First-principles data

GGA-PBE predicts that tetragonal AgHfSi2 (#129) has a density of states within about 0.2 eV of the Fermi level of 0.372 states/eV per atom.

PET-OMAD-S (machine-learned potential) gives rhombohedral BiO3Ru (#161) ((0001) plane strained biaxially by -3.6%) an energy relative to the unstrained cell of 30.69 meV/atom and a mean in-plane stress, positive in tension of -10.79 GPa.

GGA-PBE gives trigonal Mo3SeTe7W (#156) (+3% [11-20] uniaxial strain, lateral dimensions fixed) a theoretical smallest direct gap of 0.512 eV.

PET-MAD-S 1.6 (machine-learned potential) predicts that HfZr2Al2N5 (R-3m) has a shear modulus (Hill average) of 136.1 GPa, a Young's modulus (Hill average) of 338.7 GPa, an elastic constant C11 of 395.2 GPa, an elastic constant C12 of 136.8 GPa, an elastic constant C13 of 108.8 GPa and an elastic constant C33 of 491.1 GPa.

PBE+U predicts that Na2CoNiO4 (Pc) has a lattice constant a of 5.380 Å, a lattice constant b of 5.846 Å, a lattice constant c of 8.871 Å and a β of the conventional cell of 127.3 °.

GGA-PBEsol predicts that monoclinic Al3GaO8Zn2 (#8) ((100) plane strained biaxially by +1.6%) has a longest distance from Ga to its first shell of neighbours of 2.011 Å and a strain normal to the (100) plane of -1.090 %.

LDA gives 6H-silicon carbide (#186) (P63mc configuration 2 prior to optimization) a volume of 10.2 Å³/atom. As measured, it has a volume of 10.36 Å³/atom (6-layer polytype, diffraction).

GGA-PBE gives wurtzite mercury sulfide (same cell size and shape as CdS) (remark: doubtful) an elastic constant C44 of 11.61 GPa, a Poisson's ratio (Hill average) of 0.392, a longitudinal speed of sound in a polycrystal of 3.209 km/s, a transverse speed of sound in a polycrystal of 1.354 km/s and an elastic Debye temperature of 153.5 K. Experimentally, unstrained HgS (cinnabar, P3121) has a longitudinal speed of sound of 2.4 km/s and a transverse speed of sound of 1.27 km/s. Experimentally, unstrained HgS (phase not stated) has a Debye temperature of 152 K (calorimetric, extrapolated to 0 K).

PET-OMat-S (machine-learned potential) predicts that orthorhombic Cr3LiO8 (#58) (remark: not the ground state) has a shear modulus (Hill average) of 35.82 GPa, a Young's modulus (Hill average) of 84.27 GPa, a Poisson's ratio (Hill average) of 0.176, a longitudinal speed of sound in a polycrystal of 5.316 km/s, a transverse speed of sound in a polycrystal of 3.332 km/s and an elastic Debye temperature of 471.0 K.

GGA-PBEsol predicts that orthorhombic BaO6PbZr2 (#25) has a volume of 14.5 Å³/atom.

LDA gives wurtzite aluminum nitride (#186) an elastic constant C33 of 374.5 GPa, an elastic constant C44 of 115.5 GPa, a Poisson's ratio (Hill average) of 0.249, a Vickers hardness (empirical estimate) of 18.68 GPa, a longitudinal speed of sound in a polycrystal of 10.54 km/s and a transverse speed of sound in a polycrystal of 6.092 km/s. Measurements on AlN (P63mc) find a C33 of 389 GPa (wurtzite, 298 K), a C44 of 120 GPa (wurtzite, 300 K), a Poisson's ratio of 0.237 (ceramic, sintered, 4-6 um grains, 1-2% voids), a Knoop hardness of 1200 kgf/mm² (ceramic, 100 g load), a longitudinal speed of sound of 10.8 km/s and a transverse speed of sound of 6.396 km/s (single crystal, average of measured single-crystal elastic constants).

MACE-MPA-0 (machine-learned potential) gives trigonal AlAuS2 (#164) (remark: without LO-TO splitting) a top optical phonon of 347 cm-1.

PET-MAD-S 1.6 (machine-learned potential) gives monoclinic ordered NbAs0.25P0.75 (#9) (ordered Cc structure with 50% unlike-atom pairs) an energy of formation of -1.02 eV/atom.

GGA-PBE gives tetragonal BaMo2O6Sr (#123) ((001) plane strained biaxially by -2.4%) (remark: doubtful) an energy relative to the unstrained cell of 20.46 meV/atom.

Tersoff (force field) predicts that monoclinic ordered Si0.5Ge0.5 (#12) ((100) plane strained biaxially by +0.75%) has an energy relative to the unstrained cell of 1.397 meV/atom and a mean in-plane stress, positive in tension of 1.388 GPa.

LDA predicts that beta-SnS (Cmcm) has an energy of formation of -0.62 eV/atom. In experiments on SnS (Pnma), the formation enthalpy is -100 kJ/mol (298 K).